Crystal  Symmetry  System  Method  Remark  Result  measured
BaNa4S2Br2  P4/mmm  -  PET-MAD-S 1.6 (machine-learned potential)  without LO-TO splitting  maximum zone-center phonon frequency (no LO-TO splitting) 303 1/cm  -
Ni4Au2Fe  R-3m  -  PBEsol  doubtful: it includes the strain energy of another functional's geometry  E_f 0.23 eV/atom  -
AlN  P63/mmc  -  LDA  -  average volume per atom 14.0 Å³/atom  AlN (P63mc): volume 10.43 Å³/atom (diffraction)
Hg4GaVO8  F222  +1.8% shear strain between [001] and [010]  PBE+D3(BJ)  doubtful: the differences between the cells may be largely numerical noise or rounding  CBM effective mass 0.42 mₑ  -
NbPbCaLiO6  F-43m  -  PBE  doubtful: it includes the strain energy of another functional's geometry  E_f -1.93 eV/atom  -
NbHfCSi  R3m  -  PBEsol  -  DOS near E_F (about ±0.2 eV) 0.646 states/eV per atom; mean Fermi velocity ⟨v_F⟩ 3.766 10⁵ m/s  -
ScLa3O6  Cm  -  MACE-MPA-0 (machine-learned potential)  -  average volume per atom 16.8 Å³/atom  -
MnY3B7  Cmcm  -  CHGNet 0.3.0 (machine-learned potential)  -  average volume per atom 11.5 Å³/atom  -
NbYO4  P21  (100) biaxial strain, ε = -2.4%  HSE06@PBE  -  computed min. direct gap 4.564 eV  unstrained NbYO4 (C2/c): optical gap 4.4 eV (luminescence excitation spectrum)
BiAgAu2  P-6m2  -  PBEsol  doubtful  mean Fermi velocity ⟨v_F⟩ 8.590 10⁵ m/s  -
TiMg4SiO8  F-43m  -  PBE  -  CBM effective mass 1.01 mₑ  -
MgSc2O4  R3m  at 2.5 GPa  PBEsol  -  total (electronic + ionic) dielectric constant 19.0  -
RuCr3As4  P2/m  -  PBEsol  -  average distance from the Ru site to its 8 nearest neighbors 2.564 angstrom  -
ordered Hg0.5Zn0.5Te  R3m  (0001) biaxial strain, ε = +1.2%  Stillinger-Weber (force field)  -  frequency of the lowest Γ-point optical mode (negative values denote imaginary frequencies) 44.52 1/cm  -
Ge2SbGaTe5  P3m1  +0.5% biaxial strain in the (0001) plane  rev-vdW-DF2  doubtful  DOS near E_F (about ±0.2 eV) 0.263 states/eV per atom  -
Au2O3I  R-3m  -  PBE  doubtful  DOS near E_F (about ±0.4 eV) 0.748 states/eV per atom  -
Ni3Cu3Sn2  Amm2  -  RPBE  doubtful: it includes the strain energy of another functional's geometry  E_f 0.00 eV/atom  -
GeSi7  Pm  -  PBE  -  average volume per atom 20.9 Å³/atom  -
ordered Sn0.1Si0.4Ge0.5  R3m  (0001) biaxial strain, ε = -1%  PBE  -  strain-induced change in total energy 2.385 meV per atom; average in-plane stress (tensile positive) -1.505 GPa  -
NiPd  R-3m  initialized in the CuPt-type phase  SevenNet-l3i5 (machine-learned potential)  -  relative energy E_rel (reference: R-3m structure) -26.01 meV per atom  -
Zn6SeTe5  P3m1  uniaxial ε_[1-100] = +2%, ε_⊥ = 0  vdW-DF-cx  -  CBM effective mass 0.12 mₑ  -
Co12NbTi3  Cmmm  at 2.5 GPa  PBEsol  -  average volume per atom 11.0 Å³/atom  -
Pb4STe3  Pm  -  PBEsol  -  average volume per atom 31.6 Å³/atom  -
Sn2HfSiO8  Cmmm  (001) biaxial strain, ε = -1.5%  PBE  -  CBM effective mass 0.28 mₑ  -